First-principles data

compound	space group	system	functional	result	experiment
Cr2P2O7	P21/c	-	DFT (PBEsol)	average volume per atom 11.5 Å^3/atom	Cr2P2O7 (C2/c): volume 11.83 Å³/atom (140 K, diffraction)
Fe<sub>4</sub>Co<sub>2</sub>SiGe	P-4m2, no. 115	sheared by +6.75% between the [001] and [100] axes	PET-OMat-S (machine-learned potential)	strain energy per atom 21.37 meV atom⁻¹; shear stress 8.984 GPa	-
WGe2	I4/mmm	+2.4% biaxial strain in the (110) plane	r²SCAN+SOC	average volume per atom 15.7 Å^3/atom	-
Sn<sub>7</sub>S<sub>2</sub>Se<sub>2</sub>Te<sub>3</sub>	R-3m, no. 166	-	r2SCAN meta-GGA	unit-cell parameter a 4.328 Å; lattice constant c 73.64 Å; density 5.989 g/cm³; average nearest-neighbour interatomic distance 3.019 Å; smallest first-neighbour distance of sulfur 2.941 Å; longest S–X distance (X = first-shell neighbor) 2.949 Å	-